First-principles data

| compound | space group | system | theory | remark | volume [Å³/atom] | measured |
|---|---|---|---|---|---|---|
| NbAs | I4$_{1}$md | -1.2% biaxial strain in the (100) plane | HISS+SOC | - | 16.8 | unstrained NbAs (I41md): volume = 17.39 Å³/atom (diffraction) |
| Ca$_{2}$NiN$_{2}$ | C2/m | - | PBEsol | - | 14.7 | Ca2NiN2 (I4/mmm): volume = 15.56 Å³/atom (297 K, diffraction) |
| Ca$_{3}$AgIn$_{2}$ | P4/mmm | - | MACE-MPA-0 (machine-learned potential) | - | 27.9 | - |
| SrPd$_{2}$SiP | I4mm | - | r²SCAN | - | 18.0 | - |
| InAlS$_{3}$ | C2/m | - | BEEF-vdW | - | 25.3 | - |
| CuSn2Sb | R-3m | - | r²SCAN | - | 23.8 | - |
| W2SO5 | P4mm | +1.5% biaxial strain in the (110) plane | r²SCAN+rVV10 | doubtful: it relaxed to a cell whose proportions differ from the given one's by over 8% | 18.0 | - |
| W2SnS3Se3 | Cm | +1.6% biaxial strain in the (001) plane | rVV10 | - | 22.5 | - |
| Sc$_{2}$InAl$_{3}$N$_{6}$ | Pm | - | PET-OMat-S (machine-learned potential) | - | 10.2 | - |
| Al$_{2}$BiSbO$_{8}$ | Immm | - | PBEsol | - | 10.7 | - |
| SrIrPdGa$_{2}$ | I$\bar{4}$m2 | - | PBEsol | - | 19.0 | - |
| Zr$_{3}$Ni | P4/mmm | - | MACE-MPA-0 (machine-learned potential) | - | 19.8 | - |
| AgAlSe$_{2}$ | P3m1 | +0.5% uniaxial strain along [1-100] | r²SCAN | - | 21.4 | unstrained AgAlSe2 (I-42d): volume = 23.83 Å³/atom (diffraction) |
| Ge3Sn | P3m1 | - | GFN1-xTB (tight binding) | - | 26.3 | - |
| BaCu$_{3}$O$_{4}$ | Cmmm | +3% uniaxial strain along [001] | PBEsol | - | 15.1 | unstrained BaCu3O4 (Cmmm): volume = 14.97 Å³/atom (diffraction) |
| Hg$_{4}$LaCd | P4/mmm | - | OFR2 | - | 24.3 | - |
| BSi$_{2}$P | I$\bar{4}$2d | at 2 GPa | r²SCAN | - | 15.0 | - |
| TiNb$_{2}$Al$_{9}$ | Fmmm | at 7.5 GPa | r²SCAN | - | 14.9 | - |
| MgGa$_{2}$Se$_{2}$Te$_{2}$ | C2 | - | BEEF-vdW | - | 30.3 | - |
| ZnGeP$_{2}$ | Pna2$_{1}$ | - | PBEsol | - | 19.7 | ZnGeP2 (I-42d): volume = 20.05 Å³/atom (diffraction) |
| NbCoSi | F$\bar{4}$3m | - | AM05 | - | 14.4 | - |
| cubic CaSiO$_{3}$ perovskite | - | +3% biaxial strain in the (110) plane | B1WC | - | 9.4 | unstrained CaSiO3 (P-1): volume = 13.23 Å³/atom (diffraction) |
| V$_{4}$SnN$_{2}$Se | P$\bar{6}$m2 | - | PBEsol | - | 12.4 | - |
| K$_{2}$NaRbAg$_{2}$Bi$_{2}$ | Pm | - | PET-OMat-S (machine-learned potential) | - | 36.3 | - |